Computed values

DFT-PBE gives ordered W₀.₂₅Mo₀.₇₅ [P4/mmm] a cell volume per atom of 15.8 Å³ per atom.

DFT-PBE predicts that LuOF (lutetium oxide fluoride) [R3̄m] has a cell volume per atom of 12.8 Å³ per atom.

DFT (LDA) gives TaW₃ intermetallic [Pm3̄m] a calculated bandgap energy of 0.00 eV.

HSE06@PBE predicts that B1 strontium monotelluride ([001] axis strained uniaxially by -3%) has a calculated bandgap energy of 2.29 eV. Measurements on unstrained SrTe (Fm-3m) find a smallest direct gap of 3.6 eV (optical spectroscopy).